When a two-dimensional structure of WSe₂ is calculated with HSE06, the calculated smallest valence-to-conduction band gap at the same k-point is 2.183 eV.

When TaVO5 [Pmc21] is calculated with PW91, the calculated smallest valence-to-conduction band gap at the same k-point is 1.914 eV.

We ran revTPSS on ZrTi₃O₈ [Immm] (+2% equibiaxial strain in (001)) and found that its calculated smallest valence-to-conduction band gap at the same k-point is 2.089 eV.

We ran PBE0@PBE on SnGeSi₄N₈ [Pm] (-1% equibiaxial strain in (001)) and found that its calculated smallest valence-to-conduction band gap at the same k-point is 4.876 eV.

When MgCdSn₂O₆ [R3] ([11-20]–[0001] shear strain: +1.8%) is calculated with HSE06@PBE, the calculated smallest valence-to-conduction band gap at the same k-point is 3.193 eV.

We ran PBE0 on GeSi₃ [Cm] and found that its calculated smallest valence-to-conduction band gap at the same k-point is 1.655 eV.

We ran LDA on W3MoS2Se6 [P3m1] and found that its calculated smallest valence-to-conduction band gap at the same k-point is 0.669 eV.

We ran PBE0@PBE on a two-dimensional structure of Al₂InGaTeSe₃ (strained +1% along both in-plane axes) and found that its calculated smallest valence-to-conduction band gap at the same k-point is 3.362 eV.

When In₃GaAl₂N₆ [P3m1] (uniaxial strain ε = -3% along [0001]) is calculated with PBE, the calculated smallest valence-to-conduction band gap at the same k-point is 0.430 eV.

We ran r²SCAN on LuInScAlO₆ [R3] and found that its calculated smallest valence-to-conduction band gap at the same k-point is 4.313 eV.

We ran PBE+D3(BJ) on BiAlS3 [R3c] and found that its calculated smallest valence-to-conduction band gap at the same k-point is 1.756 eV.

We ran HSE06 on YSc2N3 [P21/m] and found that its calculated smallest valence-to-conduction band gap at the same k-point is 0.976 eV.

When Ge3Si3N8 [Pm] (-1% biaxial strain in the (100) plane) is calculated with HSE06@PBE, the calculated smallest valence-to-conduction band gap at the same k-point is 4.983 eV.

We ran r2SCAN+D3(BJ) on Cd₂TeSe [Cm] and found that its calculated smallest valence-to-conduction band gap at the same k-point is 0.920 eV.

We ran r2SCAN+rVV10 on K₂PdCl₄ [P4/mmm] and found that its calculated smallest valence-to-conduction band gap at the same k-point is 1.744 eV. Experimentally, K2PdCl4 (P4/mmm) has an optical gap of 1.83 eV (single crystal, 8 K, optical absorption).

We ran PBE+D3(BJ) on HfZrSe₄ [P-3m1] (+0.75% equibiaxial strain in (0001)) and found that its calculated smallest valence-to-conduction band gap at the same k-point is 0.923 eV.

We ran LAK on CdSnGe₂O₇ [C2] (+2% uniaxial deformation along [100], cell otherwise fixed) and found that its calculated smallest valence-to-conduction band gap at the same k-point is 2.814 eV.

When TiO2 [P42/mnm] (on the lattice of GeO2) is calculated with HSEsol, the calculated smallest valence-to-conduction band gap at the same k-point is 3.433 eV. In the lab, unstrained TiO2 (rutile, P42/mnm) shows a smallest direct gap of 3.2 eV.

We ran GW (G0W0@PBE) on t-HfO₂ and found that its calculated smallest valence-to-conduction band gap at the same k-point is 6.426 eV. In experiments on HfO2 (monoclinic, P21/c), the smallest direct gap is 5.61 eV (powder, 300 K, diffuse reflectance).

When Sc2YGaN4 [Pmmm] is calculated with GW (G0W0@PBE), the calculated smallest valence-to-conduction band gap at the same k-point is 1.387 eV.

When MgZnSiO₄ [C2/m] (uniaxial strain ε = -2% along [010]) is calculated with HSE06@PBE, the calculated smallest valence-to-conduction band gap at the same k-point is 5.367 eV.

We ran PBEsol on MgTe₃ [P-42₁m] and found that its calculated smallest valence-to-conduction band gap at the same k-point is 0.590 eV.

We ran PBE on a two-dimensional structure of SnSSe (remark: doubtful: the gap is so narrow that the bands may be crossed or inverted) and found that its calculated smallest valence-to-conduction band gap at the same k-point is 0.198 eV.

When Sr₂TiSnO₆ [I4/m] (+1.6% uniaxial deformation along [100], cell otherwise fixed) is calculated with r2SCANh, the calculated smallest valence-to-conduction band gap at the same k-point is 4.330 eV.